Computed values

orthorhombic Ga<sub>5</sub>AlAs<sub>6</sub> [C222] | PBE | longest distance from Al to its first shell of neighbours: 2.484 Å
rhombohedral ordered Mg<sub>0.5</sub>Zn<sub>0.5</sub>O [R-3m], ordered R-3m structure with 50% unlike-atom pairs | PBE | energy relative to the R-3m order with 25% unlike pairs: -2.699 meV/atom
orthorhombic AgCuS [Cmcm] | GW (G₀W₀@PBE) (remark: doubtful: the step to a band edge, which was taken from another method's bands, may not hold here) | calculated band gap: 0.61 eV [experiment: AgCuS (room-temperature orthorhombic (beta), Cmc21): band gap = 0.9 eV (optical diffuse reflectance)]
NaNbO2 [P63/mmc] | HSE06 | calculated smallest direct gap: 2.459 eV
tetragonal ordered BaZr<sub>0.5</sub>Ti<sub>0.5</sub>O<sub>3</sub> [P4/mmm] | LDA (remark: doubtful) | hole mass (harmonic mean over directions): 1.200 m_e
trigonal Ni<sub>4</sub>Cu<sub>5</sub>Sn<sub>3</sub> [P3m1] | PET-OMat-S (machine-learned potential) (remark: without LO-TO splitting) | highest zone-center phonon frequency: 211 cm⁻¹
trigonal K<sub>2</sub>PtC<sub>2</sub> [P-3m1], sheared by +5.4% between the [11-20] and [1-100] axes | HSE06@PBE | calculated smallest direct gap: 1.629 eV
body-centered cubic Ag | WC (remark: doubtful) | density of states within about 0.2 eV of the Fermi level: 0.291 states/eV per atom
rhombohedral Mg<sub>2</sub>PCl [R3m], (0001) in-plane biaxial strain of -1.2% | PBE | lattice constant a: 4.200 Å | lattice constant c: 20.21 Å | density: 1.856 g/cm³ | mean distance to the nearest neighbour: 2.463 Å | shortest distance from P to its first shell of neighbours: 2.381 Å | longest distance from P to its first shell of neighbours: 2.444 Å
trigonal ordered Ga<sub>0.625</sub>In<sub>0.375</sub>N [P3m1] | PET-OMat-S (machine-learned potential) | bulk modulus: 142 GPa
trigonal MnHgSSe [P3m1], at 0.5 GPa | PBEsol (remark: doubtful) | density of states within about 0.2 eV of the Fermi level: 0.087 states/eV per atom | spin polarisation near the Fermi level: 10.17 %
monoclinic WMo<sub>7</sub>Ir<sub>5</sub>Pt<sub>3</sub> [Pm], uniaxial strain ε = -1% along [001] | r²SCAN+rVV10 | volume: 14.8 Å³ per atom